| formula | space group | case | measured | theory | remark | result |
|---|---|---|---|---|---|---|
| B3PAsSb | P3m1, #156 | under 2 GPa | - | N12 | - | atomic volume 13.9 Å^3/atom |
| In6PSb5 | P3m1, #156 | - | - | r2SCAN | - | mass density 5.472 g/cm3; mean nearest-neighbour distance 2.764 Å; a 4.550 Å; cell length c 22.49 Å; average In-site bond length (4 nearest neighbors) 2.796 Å |
| intermetallic TiNbMoZn | P4mm, #99 | - | - | MS0 | - | atomic volume 15.9 Å^3/atom |
| ordered Cs0.5K0.25Rb0.25AuSe | Imm2, #44 | -2% uniaxial strain parallel to [100] | - | TASK | - | calculated smallest valence-to-conduction band gap at the same k-point 3.304 eV |
| RbInSe (rubidium indium selenide) | Cmcm, #63 | - | - | PBEsol | - | lowest zone-centre optic mode frequency (negative when imaginary) 41.88 cm⁻¹ |
| CaCd2GeSi | I4mm, #107 | - | - | r2SCAN+D3(BJ)-ATM | - | atomic volume 21.8 Å^3/atom |
| intermetallic BaPd3Au2 | P6/mmm, #191 | - | - | PBEsol | - | E_form -0.46 eV atom⁻¹ |
| B1 AlN | - | under biaxial strain of -1.2% in the (001) plane | AlN (F-43m): highest zone-centre phonon 646 cm⁻¹ (film, infrared spectroscopic ellipsometry) | PBEsol | without LO-TO splitting | highest-frequency Γ mode without LO–TO splitting 515 cm⁻¹ |
| In2MnSnS4 | I-42m | - | - | r2SCAN | - | E_form -0.56 eV atom⁻¹ |
| SrCu2SiS4 | I-42m, #121 | under biaxial strain of +1.2% in the (001) plane | - | HSE06 | - | atomic volume 20.1 Å^3/atom |
| KLi4NBr2 | R-3m, #166 | - | - | PBE0-1/3 | - | calculated band-gap energy 3.41 eV |
| PtAuNi2Si2 | P3m1 | - | - | PBEsol | - | calculated band-gap energy 0.00 eV |
| ordered Ta0.75Nb1.25Mo | I4/mmm, #139 | - | - | PBEsol | - | E_form -0.10 eV atom⁻¹ |
| Bi3ScSe3Te3 | R3m, #160 | - | - | PET-MAD-S 1.6+D3(BJ) (machine-learned potential) | - | lowest zone-centre optic mode frequency (negative when imaginary) 17.49 cm⁻¹ |
| gamma-GaSe | R3m | - | highest zone-centre phonon 307.4 cm⁻¹ (γ, single crystal, 298 K, A1 mode, Raman scattering) | r2SCAN+D3(BJ) | without LO-TO splitting | highest-frequency Γ mode without LO–TO splitting 312 cm⁻¹ |
| SrAg2P4 | I4/mmm | - | - | PET-MAD-S 1.6 (machine-learned potential) | without LO-TO splitting | highest-frequency Γ mode without LO–TO splitting 461 cm⁻¹ |
| Ta3Sb2 (tantalum antimonide) | R-3m, #166 | - | - | r2SCAN+SOC | - | electronic density of states near the Fermi level (within about 0.2 eV) 0.470 states/eV per atom |
| Ga4Al2SbAs5 | C2, #5 | - | - | HSE06 | - | E_form -0.01 eV atom⁻¹ |
| Pt2Cu3Ni3 | Fmmm | - | - | PBEsol+SOC | doubtful: it includes the strain energy of another functional's geometry | mixing energy relative to PtNi3 and PtCu3 in the Pm-3m structure 37.74 meV atom⁻¹ |
| Y2Ga2AlSb5 (yttrium gallium aluminum antimonide) | R3m, #160 | - | - | r2SCAN | - | atomic volume 33.8 Å^3/atom |
| ordered AgGa0.5In0.5O2 | P-3m1, #164 | - | - | r2SCAN+rVV10 | - | calculated band-gap energy 0.79 eV |
| CoZnSn2O6 (cobalt zinc tin oxide) | R3, #146 | - | - | HSE06 | - | lowest zone-centre optic mode frequency (negative when imaginary) 123.0 cm⁻¹ |
| BaIr2As2 (barium iridium arsenide) | I4/mmm, #139 | - | - | HSE06 | - | calculated band-gap energy 0.00 eV |
| intermetallic IrNiCu | I4mm, #107 | - | - | PBEsol | - | E_form 0.11 eV atom⁻¹ |